Simulation summary

Crystal	Symmetry	expt.	Functional	Result
corrosive sublimate	Pnma	formation enthalpy -228 kJ/mol, or -0.788 eV/atom (298 K)	BEEF-vdW, with its ensemble's spread	heat of formation -0.70 eV per atom
hexagonal tungsten monocarbide	P-6m2	bulk modulus 384 GPa (WC type)	SCAN	bulk modulus B 415 GPa
tetrachlorotitanium	P21/c	-	PBE0	cell length a 10.923 Å; lattice parameter b 7.115 Å; cell length c 10.912 Å; beta 103.58 °
thulium(III) phosphate	I41/amd	a = 6.822, c = 5.98 Å (zircon, powder XRD)	B3LYP	cell length a 6.866 Å; cell length c 5.993 Å
Y5Pb3	P63/mcm	formation enthalpy -535.2 kJ/mol, or -0.6934 eV/atom (direct isoperibol calorimetry)	revTPSS	heat of formation -0.66 eV per atom
Er3Al5O12 garnet	-	-	optB88-vdW	heat of formation -3.61 eV per atom
NaAlGe	P4/nmm	-	MS2	heat of formation -0.20 eV per atom
A15 Mo3Al	-	-	revPBE+D3	heat of formation -0.26 eV per atom